HfNF (Pmmn) / r²SCAN+rVV10 / density ρ: 9.09 g/cm³ / energy above the convex hull of competing phases: 85 meV/atom / cohesive energy of the solid: 6.94 eV atom⁻¹
ZrNbSi (I4/mmm, no. 139) / r²SCAN / mean atomic volume: 18.1 A^3/atom
MnPd2Te (Fm-3m) / r²SCAN / density ρ: 9.45 g/cm³ / energy above the convex hull of competing phases: 182 meV/atom / cohesive energy of the solid: 3.72 eV atom⁻¹ / density of states at the Fermi level: 0.17 per eV per atom
In6S7 (P21/m, no. 11) / r²SCAN / computed Kane parameter Ep for the transition across the lowest direct bandgap: 0.00 eV / computed blueshift of the optical absorption onset from the electronic band gap: 0.60 eV
germanane (GeH) (P-3m1, no. 164) / r²SCAN+rVV10 / formation enthalpy: 0.11 eV atom⁻¹
Mg2Ru2Ge (P4/mbm, no. 127) / GGA-PBEsol / net spin moment: 0.00 μB per atom
vacancy-ordered double perovskite K2TiCl6 (Fm-3m, no. 225) / HSE / computed min. direct gap: 3.41 eV
BN (Cmme, no. 67) / r²SCAN, of the electrons alone / birefringence: 0.558 / optical refractive index: 2.001; vs experiment: BN (4-coordinated): refractive index = 2.117 (at 589 nm); BN (hexagonal layered (hBN), P63/mmc): size of the birefringence = 0.9 (single crystal, at 250 nm, optically negative, imaging spectroscopic ellipsometry)
AgMgInTe3 (Cm, no. 8) / r²SCAN+rVV10 / electron effective mass: 0.14 mₑ
Ir2S3 (Pbcn, no. 60) / r²SCAN / density ρ: 10.10 g/cm³ / energy above the convex hull of competing phases: -18 meV/atom / cohesive energy of the solid: 5.13 eV atom⁻¹; vs experiment: density = 10.2 g/cm³ (orthorhombic, 298 K), cohesive energy = 5.06 eV per atom
NaAu4Zn2 (I4/mmm, no. 139) / GGA-PBEsol / line resistivity at 8 nm linewidth and 300 K (square cross-section): 21.3 μΩ-cm
CaCuZn3Al (P-6m2, no. 187) / GGA-PBEsol / density ρ: 5.46 g/cm³ / density of states at the Fermi level: 0.35 per eV per atom